Simulation summary

formula & space group & system & theory & remark & work function Φ [eV] & observed \\
\hline
gamma-CuTi (101) & P4/nmm & 13.8 Å film & DFT-PBEsol & - & 4.37 & - \\
Fe₃Ni₂ (110) & I4/mmm & 5.3 Å film & DFT-PBEsol & - & 4.30 & - \\
PdNi4 & R-3m & (10-11) surface, 4.5 Å film & DFT-r2SCAN & - & 4.81 & - \\
VCrO2Cl2 & - & sheet & DFT-PBEsol & doubtful & 5.22 & - \\
Ta & - & film, in (111) orientation,, about 13 Å thick, with Nb for the outermost Ta & DFT-PBEsol & - & 3.74 & - \\
NiRuSi₄ & - & film, in (101) orientation,, about 13 Å thick ({111} on the underlying cubic axes), with Ge for the outermost Si & DFT (LDA) & - & 4.62 & - \\
GePt₂Si (100) & Pmn2₁ & 5.5 Å film & DFT-PBEsol & - & 4.72 & - \\
hcp Pb & P63/mmc & (10-10) surface, 12.0 Å film & DFT-r2SCAN & doubtful & 3.78 & Pb (Fm-3m): work function = 4.25 eV \\
O1-LiS₂Ti (10-10) & - & 5.9 Å film & DFT-PBE & - & 4.66 & - \\
HfNZr (100) & Pmn2₁ & 6.5 Å film & DFT-PBEsol & - & 3.21 & - \\
C54-Si₂Ti (001) & - & 4.2 Å film & DFT-PBEsol & - & 4.06 & Si2Ti (Fddd): work function = 3.95 eV \\
MoTe₄W & - & isolated sheet & r2SCAN+rVV10 & - & 4.63 & - \\
FeB-type HfSi & Pnma & (100) surface, 6.8 Å film & DFT (LDA) & - & 2.78 & - \\
BLaNNi (100) & P4/nmm & 7.5 Å film & DFT-PBE & - & 2.94 & - \\
Al₃NiPtTi (010) & Amm2 & 5.8 Å film & DFT-r2SCAN & - & 4.51 & - \\
Mo₂W (010) & Fmmm & 4.5 Å film & DFT-PBE & - & 4.46 & - \\
NTi (10-10) & P6₃/mmc & 10.1 Å film & DFT-r2SCAN & - & 3.42 & NTi (Fm-3m): work function = 3.74 eV \\
δ′-NNb (11-20) & - & 9.0 Å film & r2SCAN+D3(BJ) & - & 3.86 & NNb (phase not stated): work function = 3.92 eV \\
CY₂ & - & film, in (11-20) orientation,, about 7 Å thick, with Ti for the outermost Y & DFT-PBEsol & - & 3.26 & - \\
LaY & P-6m2 & (11-20) surface, 7.2 Å film & DFT-PBEsol & - & 2.90 & - \\
Si₄TiV (010) & Amm2 & 5.2 Å film & AM05 & - & 4.27 & - \\
Al₃NiPt (11-20) & P3m1 & 4.1 Å film & DFT-PBE & - & 4.71 & - \\
AlCuRu (110) & F-43m & 6.0 Å film & DFT-r2SCAN & - & 4.54 & - \\
AuBiSr (11-20) & P6₃/mmc & 7.3 Å film & DFT-PBE & doubtful & 3.81 & - \\
In2TeSe & - & As substituting for Te in a sheet, 1 in 9 & DFT-r2SCAN & doubtful & 5.54 & - \\
CsCl-type FeRh (110) & - & 6.3 Å film & DFT-PBEsol & - & 4.98 & - \\
GaIn₂Se₄ & P3m1 & isolated sheet, 2 layers & optB88-vdW & doubtful & 4.54 & - \\
AsPRb₆ (11-20) & P-6m2 & 9.2 Å film & DFT-PBE & doubtful & 2.33 & - \\
InGaTe2 & R-3m & (11-20) surface, 6.3 Å film & DFT-PBEsol & - & 4.40 & - \\
Fe₂SSe & P4mm & isolated sheet, 5 layers & PBE+D3(BJ) & doubtful & 4.80 & - \\
CoNi2Si6 & P-3m1 & (11-20) surface, 3.8 Å film & DFT-PBE & - & 4.60 & - \\
L10 FePd (110) & P4/mmm & 3.8 Å film & DFT-PBE & - & 4.65 & - \\